DFT results

formula & symmetry & system & functional & remark & result & experimental value \\
\hline
monoclinic ordered Cd$_{0.2}$Zn$_{0.8}$O & Cm, no. 8 & - & PBE0@PBE & - & calculated largest E$_g$ near the Fermi energy 2.640 eV; calculated E$_{LUMO}$ − E$_{HOMO}$ 2.640 eV & - \\
triclinic ordered Si$_{0.25}$Ge$_{0.75}$SSe & P1, no. 1 & neutral vacant germanium site (VGe) (site 2 of 3), 36-atom cell & r2SCAN0 & - & calculated largest E$_g$ near the Fermi energy 2.333 eV; calculated E$_{LUMO}$ − E$_{HOMO}$ 2.333 eV & - \\
orthorhombic InBr & Cmcm, no. 63 & - & LAK & - & calculated largest E$_g$ near the Fermi energy 1.271 eV; calculated E$_{LUMO}$ − E$_{HOMO}$ 1.271 eV & band gap 2.13 eV (an indirect exciton gap, at 2 K, by wavelength-modulated absorption, on a single crystal) \\
In2GaP3 & P3m1 & Mg substituting for In (site 2 of 2), 1 in 8 & PBE & - & calculated largest E$_g$ near the Fermi energy 0.523 eV; calculated E$_{LUMO}$ − E$_{HOMO}$ 0.000 eV & - \\
trigonal SnGe$_3$Si$_8$ & P3m1, no. 156 & - & HSE06 & - & calculated largest E$_g$ near the Fermi energy 0.405 eV; calculated E$_{LUMO}$ − E$_{HOMO}$ 0.405 eV & - \\
tetragonal LiMn$_2$InTe$_4$ & I-42m, no. 121 & neutral vacant manganese site (VMn), 32-atom cell & optB88-vdW & - & calculated largest E$_g$ near the Fermi energy 0.594 eV; calculated E$_{LUMO}$ − E$_{HOMO}$ 0.000 eV & - \\
Tl2BiSbTe4 & P-1 & Cd substituting for Tl, 1 in 8 & PBE+rVV10L & - & calculated largest E$_g$ near the Fermi energy 0.325 eV; calculated E$_{LUMO}$ − E$_{HOMO}$ 0.000 eV & - \\
monoclinic Al$_2$Se$_3$ & Cc, no. 9 & tellurium substitutional on selenium (TeSe) (site 1 of 3), 1 in 18 & HSE06@PBE & - & calculated largest E$_g$ near the Fermi energy 2.352 eV; calculated E$_{LUMO}$ − E$_{HOMO}$ 2.352 eV & undoped Al2Se3 (α, monoclinic, Cc): band gap 3.1 eV \\
trigonal ordered Cd$_{0.125}$Zn$_{0.875}$S & P3m1, no. 156 & phosphorus substitutional on sulfur (PS) (site 3 of 8), 12.5% P & PBE & doubtful & calculated largest E$_g$ near the Fermi energy 0.668 eV & - \\
Sb$_2$SeTe$_2$ & - & bismuth substitutional on selenium (BiSe) in a sheet, under +1.2% of biaxial strain in its plane, 1 in 7 & HSE06 & - & calculated largest E$_g$ near the Fermi energy 0.374 eV; calculated E$_{LUMO}$ − E$_{HOMO}$ 0.092 eV; largest single-site spin moment (m$_{max}$) 0.144 μB & - \\
orthorhombic ordered Sn$_{0.25}$Si$_{0.75}$O$_2$ & Immm, no. 71 & neutral vacant silicon site (VSi) (site 1 of 2), 36-atom cell & TPSS & - & calculated largest E$_g$ near the Fermi energy 3.529 eV; calculated E$_{LUMO}$ − E$_{HOMO}$ 0.000 eV & - \\
rhombohedral ordered In$_{0.5}$Ga$_{0.5}$AlO$_3$ & R3, no. 146 & neutral gallium-on-indium antisite defect (GaIn), 40-atom cell & SCAN & - & calculated largest E$_g$ near the Fermi energy 3.488 eV; calculated E$_{LUMO}$ − E$_{HOMO}$ 3.488 eV & - \\
monoclinic InGa$_3$Al$_2$N$_6$ & Cm, no. 8 & - & PBEsol+D3 & - & calculated largest E$_g$ near the Fermi energy 1.785 eV; calculated E$_{LUMO}$ − E$_{HOMO}$ 1.785 eV & - \\
orthorhombic Al$_3$PSb$_2$ & Imm2, no. 44 & - & PW91 & - & calculated largest E$_g$ near the Fermi energy 0.879 eV; calculated E$_{LUMO}$ − E$_{HOMO}$ 0.879 eV & - \\
hexagonal ScInO$_3$ & P6$_3$/mmc, no. 194 & - & PBEsol & - & calculated largest E$_g$ near the Fermi energy 2.400 eV; calculated E$_{LUMO}$ − E$_{HOMO}$ 2.400 eV & - \\
hexagonal ordered InGa$_{0.5}$Al$_{0.5}$O$_3$ & P-6m2, no. 187 & neutral aluminum self-interstitial (Al$_\text{i}$), 30-atom cell & MS2 & - & calculated largest E$_g$ near the Fermi energy 2.318 eV; calculated E$_{LUMO}$ − E$_{HOMO}$ 0.000 eV & - \\